DFT results

r²SCAN gives triclinic Zr₆BeCl₁₂ in No. 2 a volume of 28 Å³ per atom. r²SCAN gives Hf2CoCuSn2 in P-42c a volume of 19 Å³ per atom. r²SCAN+rVV10 predicts that rhombohedral Pb₈InRbCs₄ in No. 166 has a volume of 42 Å³ per atom. r²SCAN+rVV10 predicts that tetragonal MgAg₂SiTe₄ in No. 121 has a volume of 31 Å³ per atom. r²SCAN+D4 predicts that trigonal Y₂NF₂ in No. 164 has a volume of 14 Å³ per atom. Experiment gives TlGaTe2 (I4/mcm) a volume of 30.48 Å³/atom (diffraction). r²SCAN+rVV10 gives tetragonal TlGaTe₂ (thallium gallium ditelluride) in No. 140 a volume of 31 Å³ per atom. As measured, Mo6SrS8 (R-3) has a volume of 18.81 Å³/atom (diffraction). r²SCAN gives Chevrel-phase Mo₆SrS₈ a volume of 19 Å³ per atom. r²SCAN+rVV10 predicts that monoclinic Ca₄SbBr₅ in No. 10 has a volume of 32 Å³ per atom.